{"compound": "indium gallium aluminum oxide (InGa2AlO6)", "space_group": "Cm", "system": "under uniaxial strain of +2% in the [010] direction", "method": "PBEsol", "theoretical VBM–CBM gap [eV]": 2.16}
{"compound": "Ir-Co-Ni-Al compound IrCoNiAl", "space_group": "F-43m", "method": "PW91", "remark": "doubtful: it includes the strain energy of another functional's geometry", "ΔEf [eV atom⁻¹]": -0.31}
{"compound": "hcp Lu", "method": "PBE", "lowest optical-branch frequency at the BZ center (negative for an imaginary mode) [cm⁻¹]": 69.36}
{"compound": "Ba2LaRuO6", "space_group": "P-1", "method": "HSE06@PBE", "net magnetization [Bohr magnetons per atom]": 0.30}
{"compound": "Ti4ZnSnN2", "space_group": "P-6m2", "method": "PET-OMAD-S (machine-learned potential)", "bulk modulus K [GPa]": 140}
{"compound": "scandium bismuth oxide (ScBiO3)", "space_group": "Pm-3m", "expt.": "ScBiO3 (C2): volume 13.73 Å³/atom (diffraction)", "method": "PBE", "average volume per atom [Å³/atom]": 13.6}
{"compound": "Ga2Al2SbAs3", "space_group": "Fmm2", "system": "+5.4% shear strain between [001] and [010]", "method": "HSE06@PBE", "theoretical lowest direct bandgap [eV]": 1.150}
{"compound": "Cd2SSe", "space_group": "P4/mmm", "method": "WC", "remark": "doubtful", "mean density of states in a window of roughly ±0.2 eV centred on EF [states/eV per atom]": 0.115}
{"compound": "Sb", "space_group": "P4/mmm", "method": "revPBE+D3(BJ)", "mean density of states in a window of roughly ±0.4 eV centred on EF [states/eV per atom]": 0.513}
{"compound": "Sc-Y-Os-Mg compound ScYOsMg", "space_group": "F-43m", "method": "r2SCAN", "mean density of states in a window of roughly ±0.2 eV centred on EF [states/eV per atom]": 0.654, "average Fermi velocity [10⁵ m/s]": 4.079}
{"compound": "Li2La2Ti3O10", "space_group": "I4/mmm", "system": "-0.75% biaxial strain in the (110) plane", "expt.": "unstrained Li2La2Ti3O10 (I4/mmm): a = 3.83, c = 26.56 Å (powder X-ray diffraction)", "method": "PBEsol", "unit-cell parameter a [angstrom]": 3.831, "cell length c [angstrom]": 26.05, "density [g/cm^3]": 5.171, "average distance from each atom to its closest neighbor [angstrom]": 1.971, "shortest La–neighbor distance in the first coordination shell [angstrom]": 2.507, "distance from La to its farthest first-shell neighbor [angstrom]": 2.859}
{"compound": "In2SiGeO7", "space_group": "Cm", "method": "r2SCAN", "mean distance between the indium site and the 6 closest atoms [angstrom]": 2.181}